AsBiNa2S6Sn in P3 | DFT (LDA) | volume: 22.4 Å3/atom
InMoS8SnY in I-4m2, at a pressure of 1.5 GPa | DFT (PBEsol) | (V − V_0)/V_0: -2.334 %
FeNd2O4 in I4/mmm | DFT (PBE) | largest on-site spin moment: 3.052 μB
HgS6SnSr4 in P-3m1 | DFT (PBE) | volume: 26.4 Å3/atom
Co5PdGe2Si in Amm2 | DFT (PBEsol) | volume: 12.0 Å3/atom
HgMg5O6 in P2/m | MS2 | reciprocal of the direction-averaged inverse hole effective mass: 1.102 m_e
2H-Se2W, under biaxial strain of +1% in the (0001) plane | PBE+D3(BJ) | ε_zz (z normal to the (0001) plane): -0.378 %
CsAuSe in Cmcm, +0.75% biaxial strain in the (001) plane | DFT (r2SCAN) (remark: without LO-TO splitting) | highest Γ-point phonon frequency: 229 cm^-1
paraelectric LiNbO3 | DFT (PBE) | volume: 10.9 Å3/atom [lab value: volume 10.29 Å³/atom (diffraction)]
BrFMg in P63/mmc, uniaxial [1-100] strain of -1.2% | DFT (r2SCAN) | reciprocal of the direction-averaged inverse hole effective mass: 1.645 m_e | E(ε) − E(0): 0.079 meV per atom | uniaxial stress (tension positive): -0.041 GPa
AlIn2O6Sc in R3, R3-type order, 58% pairs of dissimilar atoms | DFT (PBEsol) | unit-cell parameter a: 5.291 Å | lattice parameter c: 14.01 Å | mass density: 5.834 g/cm3 | mean distance to the closest neighbouring atom: 1.992 Å
Li8PbGeO8 in Amm2 | DFT (r2SCAN) (remark: doubtful: it includes the strain energy of another functional's geometry) | heat of formation: -1.91 eV/atom
GeO8Si2Sn in C2 | DFT (PBE) | calculated VBM–CBM gap: 3.34 eV
DyMn3CoB in P6/mmm | DFT (PBE) | heat of formation: -0.13 eV/atom
Ag2Mg in Cmcm, at a pressure of 8 GPa | WC (remark: doubtful: this method may have relaxed the cell to another structure than the given one; without LO-TO splitting) | highest Γ-point phonon frequency: 313 cm^-1
Na2CaFeF7 in Ima2 | PBE+U | volume: 15.5 Å3/atom
AlBN2 in R3m, at 2.5 GPa | HSE06@PBE | calculated E_g^dir: 5.370 eV
Al2LaLuO6 in P21/c, at the lattice parameters of YLuAl2O6 | HSE03 | calculated VBM–CBM gap: 4.76 eV
Hf3Si3N8 in C2 | DFT (PBEsol) | heat of formation: -1.34 eV/atom
Y2InN3 in Immm | DFT (PBEsol) | modulus of rigidity (Hill average): 98.67 GPa | VRH Young's modulus: 247.8 GPa | polycrystalline Poisson's ratio ν (Hill average): 0.256 | longitudinal wave speed c_L in a polycrystal: 6.686 km s⁻¹ | isotropic aggregate V_S: 3.830 km s⁻¹
wurtzite InSb in P63mc, -1.5% uniaxial strain along [1-100] | DFT (r2SCAN) | frequency of the lowest Γ-point optical mode (negative values denote imaginary frequencies): 31.12 cm^-1
MgS6Sb2Ti in R3 | DFT (PBE) | heat of formation: -0.87 eV/atom
CoNiSi4 in R-3m | DFT (PBE) | volume: 13.0 Å3/atom
InGaAlSb3 in Imm2, +2% biaxial strain in the (100) plane, other dimensions held | PET-OMat-S (machine-learned potential) | frequency of the lowest Γ-point optical mode (negative values denote imaginary frequencies): 45.17 cm^-1
CoCuIn3 in P3m1, under biaxial strain of +2% in the (11-20) plane | DFT (PBE) | calculated VBM–CBM gap: 0.00 eV
Al2GaInN12Sc8 in P-1, -4.5% biaxial strain in (001), no Poisson relaxation | DFT (r2SCAN) (remark: without LO-TO splitting) | highest Γ-point phonon frequency: 803 cm^-1
monoclinic KO3Cl in P21/m, +0.75% shear strain between [100] and [010] | DFT (PBEsol) | static k value: 5.1 [lab value: unstrained KO3Cl (P21/m): static permittivity 5.1 (295 K, dielectric measurement at 2 MHz)]
GeI3K in Pm-3m | DFT (PBEsol) | calculated VBM–CBM gap: 0.19 eV
ordered Zr0.75Ti0.25Se2 in Pmm2 | DFT (LDA) (remark: doubtful: it includes the strain energy of another functional's geometry) | heat of formation: -1.16 eV/atom
CMoNNb in Pm, at the lattice parameters of TaNbCN | DFT (LDA) | D(E) averaged from about 0.2 eV below to about 0.2 eV above E_F: 0.453 states/eV per atom
O6RuSr2Ti in P4/mmm, under biaxial strain of +3.6% in the (100) plane | PET-OMat-S (machine-learned potential) | E(ε) − E(0): 27.94 meV per atom | average of the two in-plane principal stresses (tension taken as positive): 9.419 GPa
TaZrSe4 in P-3m1 | DFT (LDA) | D(E) averaged from about 0.4 eV below to about 0.4 eV above E_F: 0.539 states/eV per atom